First-principles data

Task: estimate the DFT-PBEsol result for rock-salt CsBr (Fm-3m).
Answer: cell parameter a 7.200 Å, ρ 3.787 g/cm^3, mean NN distance 3.600 Å and average nearest-neighbor distance around Cs (CN = 6) 3.600 Å
Experimentally, CsBr (Fm-3m) has a = 7.23 Å (β, rock-salt). Experimentally, CsBr (CsCl type, Pm-3m) has a density of 4.43 g/cm³.

Task: estimate the DFT-PBEsol result for magnesium germanium nitride (No. 156) (ε_biax = -3% in the (0001) plane).
Answer: cell parameter a 3.113 Å, cell length c 5.445 Å, ρ 4.541 g/cm^3, mean NN distance 1.854 Å, distance from magnesium to the closest atom in its first coordination shell 1.959 Å and maximum first-shell Mg–neighbour separation r_max 2.142 Å
In experiments on unstrained MgGeN2 (Pna21), the density is 4.41 g/cm³ (X-ray density, X-ray powder diffraction).

Q: What does DFT-PBEsol give for Hf1 Ni1 Si1 (No. 216)?
A: The cell parameter a is 5.720 Å, the ρ is 9.413 g/cm^3 and the mean NN distance is 2.477 Å.

Task: estimate the DFT-PBEsol result for white tin (elemental tin).
Answer: cell parameter a 5.818 Å, cell length c 3.176 Å, ρ 7.335 g/cm^3, mean NN distance 3.015 Å, distance from tin to the closest atom in its first coordination shell 3.015 Å and maximum first-shell Sn–neighbour separation r_max 3.176 Å
In experiments on it, a = 5.831 Å (β tetragonal) and the density is 7.28 g/cm³ (white (β), 298 K).

Q: What does DFT-PBEsol give for hexagonal InGaO3 (No. 194)?
A: The cell parameter a is 3.329 Å, the cell length c is 12.06 Å, the ρ is 6.672 g/cm^3, the mean NN distance is 1.992 Å, the distance from gallium to the closest atom in its first coordination shell is 1.922 Å and the maximum first-shell Ga–neighbour separation r_max is 1.963 Å.
Experiment gives it a = 3.31, c = 12.039 Å (diffraction).

Task: estimate the DFT-PBEsol result for rhombohedral aluminium trifluoride (ε_biax = -3% in the (0001) plane).
Answer: cell parameter a 4.797 Å, cell length c 12.65 Å, ρ 3.318 g/cm^3, mean NN distance 1.806 Å, distance from aluminum to the closest atom in its first coordination shell 1.806 Å and maximum first-shell Al–neighbour separation r_max 1.806 Å
When unstrained AlF3 (R-3c) is measured, the density is 3.07 g/cm³ (288 to 298 K). When unstrained AlF3 (VF3 type, R-3c) is measured, a = 4.925, c = 12.448 Å.

Task: estimate the DFT-PBEsol result for CrB-type NbB (Cmcm).
Answer: cell parameter a 3.276 Å, b lattice parameter 8.690 Å, cell length c 3.154 Å, ρ 7.674 g/cm^3 and mean NN distance 2.137 Å
Experiment gives it a = 3.298, b = 8.724, c = 3.166 Å (diffraction, on the paper's own axes) and a density of 7.57 g/cm³ (δ, orthorhombic, theoretical density).

Q: What does DFT-PBEsol give for zinc-blende ZnS (F-43m)?
A: The cell parameter a is 5.359 Å, the ρ is 4.206 g/cm^3, the mean NN distance is 2.320 Å, the distance from sulfur to the closest atom in its first coordination shell is 2.320 Å and the maximum first-shell S–neighbour separation r_max is 2.320 Å.
When ZnS (F-43m) is measured, a = 5.409 Å (β, 300 K) and the density is 4.09 g/cm³ (sphalerite).

Task: estimate the DFT-PBEsol result for wurtzite BP (P63mc) (at 8 GPa).
Answer: cell parameter a 3.133 Å, cell length c 5.201 Å, ρ 3.138 g/cm^3, mean NN distance 1.924 Å, distance from phosphorus to the closest atom in its first coordination shell 1.924 Å and maximum first-shell P–neighbour separation r_max 1.944 Å
Experiment gives BP (F-43m) at ambient pressure a density of 2.89 g/cm³.

Task: estimate the DFT-PBEsol result for akimotoite (magnesium metasilicate) (at 3 GPa).
Answer: cell parameter a 4.729 Å, cell length c 13.49 Å, ρ 3.829 g/cm^3, mean NN distance 1.810 Å, distance from magnesium to the closest atom in its first coordination shell 1.985 Å and maximum first-shell Mg–neighbour separation r_max 2.157 Å
Experiment gives MgSiO3 (akimotoite (ilmenite type), R-3) at ambient pressure a = 4.736, c = 13.55 Å (298 K). Experiment gives MgSiO3 (ilmenite, R-3) at ambient pressure a density of 3.81 g/cm³.

Task: estimate the DFT-PBEsol result for barium hydride nitride (No. 166) (ε_biax = -1% in the (0001) plane).
Answer: cell parameter a 3.928 Å, cell length c 20.59 Å, ρ 5.246 g/cm^3, mean NN distance 2.786 Å, distance from nitrogen to the closest atom in its first coordination shell 2.724 Å and maximum first-shell N–neighbour separation r_max 2.724 Å
In the lab, unstrained Ba2NH (R-3m) shows a = 4.026, c = 20.493 Å (293 K, diffraction).

Q: What does DFT-PBEsol give for HgTe (F-43m)?
A: The cell parameter a is 6.516 Å, the ρ is 7.879 g/cm^3, the mean NN distance is 2.822 Å and the average nearest-neighbor distance around Hg (CN = 4) is 2.822 Å.
Measurements on it find a = 6.434 Å (zincblende) and a density of 8.07 g/cm³ (coloradoite, natural mineral).

Task: estimate the DFT-PBEsol result for Al1 Ga1 P1 Sb1 (No. 25) ([010] axis strained uniaxially by -2.4%).
Answer: cell parameter a 4.093 Å, b lattice parameter 3.995 Å, cell length c 5.865 Å, ρ 4.319 g/cm^3, mean NN distance 2.447 Å and distance from antimony to the closest atom in its first coordination shell 2.581 Å

Q: What does DFT-PBEsol give for antifluorite dimagnesium germanide (No. 225) (at 3 GPa)?
A: The cell parameter a is 6.255 Å, the ρ is 3.291 g/cm^3, the mean NN distance is 2.708 Å, the distance from magnesium to the closest atom in its first coordination shell is 2.708 Å, the maximum first-shell Mg–neighbour separation r_max is 2.708 Å and the volumetric strain is -4.984 %.
As measured, Mg2Ge (Fm-3m) at ambient pressure has a = 6.38 Å (300 K). As measured, Mg2Ge (cubic, Fm-3m) at ambient pressure has a density of 3.09 g/cm³.

Q: What does DFT-PBEsol give for hexagonal PtSn (at 6 GPa)?
A: The cell parameter a is 4.066 Å, the cell length c is 5.393 Å, the ρ is 13.49 g/cm^3, the mean NN distance is 2.702 Å, the distance from platinum to the closest atom in its first coordination shell is 2.697 Å and the maximum first-shell Pt–neighbour separation r_max is 2.707 Å.
Measurements on PtSn (NiAs type (B8), P63/mmc) at ambient pressure find a = 4.11, c = 5.44 Å. Measurements on PtSn (niggliite, nickeline group, P63/mmc) at ambient pressure find a density of 13.18 g/cm³.

Q: What does DFT (r2SCAN) give for rock salt silver monobromide (No. 225)?
A: The cell parameter a is 5.784 Å, the ρ is 6.446 g/cm^3, the mean NN distance is 2.892 Å and the average nearest-neighbor distance around Ag (CN = 6) is 2.892 Å.
Experimentally, AgBr (Fm-3m) has a = 5.774 Å (fcc) and a density of 6.473 g/cm³ (rock-salt).

Task: estimate the DFT-PBEsol result for V1 Zn3 (No. 221) (at 4 GPa).
Answer: cell parameter a 3.731 Å, ρ 7.901 g/cm^3, mean NN distance 2.638 Å, distance from vanadium to the closest atom in its first coordination shell 2.638 Å, maximum first-shell V–neighbour separation r_max 2.638 Å and volumetric strain -2.734 %
Measurements on V1 Zn3 (Pm-3m) at ambient pressure find a = 3.848 Å (diffraction).

Task: estimate the DFT-PBEsol result for γ-titanium monoaluminide (No. 123) (at 2 GPa).
Answer: cell parameter a 2.780 Å, cell length c 4.017 Å, ρ 4.005 g/cm^3, mean NN distance 2.780 Å, distance from aluminum to the closest atom in its first coordination shell 2.780 Å and maximum first-shell Al–neighbour separation r_max 2.810 Å
As measured, TiAl (tetragonal P4/mmm) has a = 2.826, c = 4.074 Å (phase in multiphase Dy-doped Ti-Al alloy, XRD Rietveld refinement). As measured, TiAl (γ, P4/mmm) at ambient pressure has a density of 3.83 g/cm³.

Task: estimate the DFT-PBEsol result for rock salt barium monosulfide (at 2 GPa).
Answer: cell parameter a 6.259 Å, ρ 4.589 g/cm^3, mean NN distance 3.129 Å, distance from sulfur to the closest atom in its first coordination shell 3.129 Å, maximum first-shell S–neighbour separation r_max 3.129 Å and volumetric strain -3.851 %
Experiment gives BaS (Fm-3m) at ambient pressure a = 6.384 Å. Experiment gives BaS (cubic, Fm-3m) at ambient pressure a density of 4.3 g/cm³ (293 K).

Task: estimate the DFT (r2SCAN) result for zinc blende mercury(II) selenide (No. 216) (at 8 GPa).
Answer: cell parameter a 5.952 Å, ρ 8.807 g/cm^3, mean NN distance 2.577 Å, distance from mercury to the closest atom in its first coordination shell 2.577 Å, maximum first-shell Hg–neighbour separation r_max 2.577 Å and volumetric strain -11.23 %
In the lab, HgSe (cubic, F-43m) at ambient pressure shows a density of 8.26 g/cm³. In the lab, HgSe (tiemannite, F-43m) at ambient pressure shows a = 6.085 Å (synthetic, X-ray diffraction).

Task: estimate the DFT-PBEsol result for B2 rhodium aluminide (No. 221) (at 6 GPa).
Answer: cell parameter a 2.946 Å, ρ 8.440 g/cm^3, mean NN distance 2.551 Å, distance from aluminum to the closest atom in its first coordination shell 2.551 Å, maximum first-shell Al–neighbour separation r_max 2.551 Å and volumetric strain -2.615 %
When RhAl (CsCl type, Pm-3m) at ambient pressure is measured, a = 2.98 Å. When RhAl (Pm-3m) at ambient pressure is measured, the density is 8.1 g/cm³ (X-ray).

Q: What does DFT-PBEsol give for iridium?
A: The cell parameter a is 3.834 Å, the ρ is 22.65 g/cm^3, the mean NN distance is 2.711 Å, the distance from iridium to the closest atom in its first coordination shell is 2.711 Å and the maximum first-shell Ir–neighbour separation r_max is 2.711 Å.
As measured, Ir (Fm-3m) has a = 3.839 Å (fcc, synthetic) and a density of 22.5 g/cm³ (given as specific gravity).

Task: estimate the DFT-PBEsol result for rock salt columbium carbide (No. 225) (at 2 GPa).
Answer: cell parameter a 4.439 Å, ρ 7.967 g/cm^3, mean NN distance 2.220 Å, distance from carbon to the closest atom in its first coordination shell 2.220 Å, maximum first-shell C–neighbour separation r_max 2.220 Å and volumetric strain -0.615 %
Measurements on NbC (NaCl type, Fm-3m) at ambient pressure find a density of 7.85 g/cm³ (X-ray density). Measurements on NbC (rock salt, Fm-3m) at ambient pressure find a = 4.477 Å.

Task: estimate the DFT-PBEsol result for Cd1 Hg1 Se1 Te1 (No. 160).
Answer: cell parameter a 4.467 Å, cell length c 21.83 Å, ρ 6.863 g/cm^3 and mean NN distance 2.697 Å